orthorhombic TaAl$_2$ [Pmmn] was studied in DFT (PBEsol), where its resistivity ρ at 300 K equals 14.3 μΩ cm.
PtSBr2 [P21/m] (+2% biaxial strain in the (100) plane) was studied in hybrid DFT (HSE06), where its calculated VBM–CBM gap equals 2.05 eV.
Within DFT (r2SCAN), trigonal Sn$_6$STe$_5$ [P$\bar{3}$m1] (ε$_{biax}$ = -1.5% in the (10$\bar{1}$0) plane) (remark: without LO-TO splitting) is found to have a highest Γ-point phonon frequency of 185 cm⁻¹.
orthorhombic CrIrTe [Cmcm] (+3.6% [010]/[001] shear strain) was studied in MS-PBEl, where its density of states within about 0.2 eV of the Fermi energy equals 0.354 states/eV per atom.
cubic LiHfPtTl [F$\bar{4}$3m] was studied in MACE-MPA-0 (machine-learned potential), where its polycrystalline longitudinal sound velocity equals 4.020 km/s, its transverse sound velocity v$_t$ of the polycrystalline aggregate equals 2.043 km/s and its Θ$_D$ (elastic) equals 263.6 K.
Within DFT (r2SCAN), cubic Rb$_2$Se is found to have a ρ$_{calc}$ of 3.178 g/cm³, an average distance from each atom to its closest neighbor of 3.487 Å, a unit-cell edge length a of 8.053 Å and an average nearest-neighbor distance at the 8-coordinate Se site of 3.487 Å. In the lab, it shows a density of 3.22 g/cm³ (cubic, 298 K) and a = 8.019 Å (diffraction).
orthorhombic In$_5$PAsSb$_3$ [Imm2] was studied in hybrid DFT (HSE06), where its calculated VBM–CBM gap equals 0.30 eV.
Within DFT (r2SCAN), orthorhombic Cd$_2$Sn$_2$SSe$_2$Te [Pmm2] is found to have a density of states within about 0.2 eV of the Fermi energy of 0.181 states/eV per atom.
Within DFT (r2SCAN), WMoGa [I4mm] (on the lattice of TaMoGa) is found to have a product of resistivity and electron mean free path in the ab plane of 10.04 10⁻¹⁶ Ω m² and a (ρλ)_c of 7.371 10⁻¹⁶ Ω m².
Within hybrid DFT (HSE06), orthorhombic CaLaPdZn$_2$ [Imm2] (biaxially strained by +2.4% in the (100) plane, cell otherwise fixed) is found to have a lowest Γ-point phonon frequency excluding acoustic modes (imaginary reported as negative) of 69.37 cm⁻¹.
trigonal FrLi$_3$S$_2$ [P$\bar{3}$m1] was studied in DFT (r2SCAN), where its calculated E$_g$ (direct) equals 3.166 eV.
SrMoO4 [Cmcm] was studied in MN12-SX, where its calculated E$_g$ (direct) equals 5.641 eV.